Within HSE06 hybrid DFT, AgBSe2 (Cc) (external pressure of 8 GPa) (remark: doubtful) is found to have a calculated smallest direct gap of 0.517 eV.
Within DD-r2SCANH, ZnO (P4_2/mnm) is found to have a calculated smallest direct gap of 3.402 eV. When ZnO (wurtzite, P63mc) is measured, the band gap is 3.37 eV.
GaInP2 (P3m1) (external pressure of 1.5 GPa) was studied in DFT-LDA, where its calculated smallest direct gap equals 0.709 eV. When GaInP2 (alloy, F-43m) at ambient pressure is measured, the band gap is 1.9 eV (295 K).
Within AM05, Li7TaO6 (R3) (-2.4% uniaxial strain along [0001]) is found to have a calculated smallest direct gap of 4.679 eV.
CN (Pnnm) (under biaxial strain of -0.5% in the (010) plane) was studied in HSE06 hybrid DFT, where its calculated smallest direct gap equals 6.180 eV.
Ga3InAu4Hf4 (P-43m) (external pressure of 3 GPa) was studied in TASK, where its calculated smallest direct gap equals 0.820 eV.
Within mTASK, Hf3S2Se3Te (Cm) is found to have a calculated smallest direct gap of 0.943 eV.
Within HSE06 hybrid DFT, AlNaSe2 (C2/c) is found to have a calculated smallest direct gap of 3.583 eV.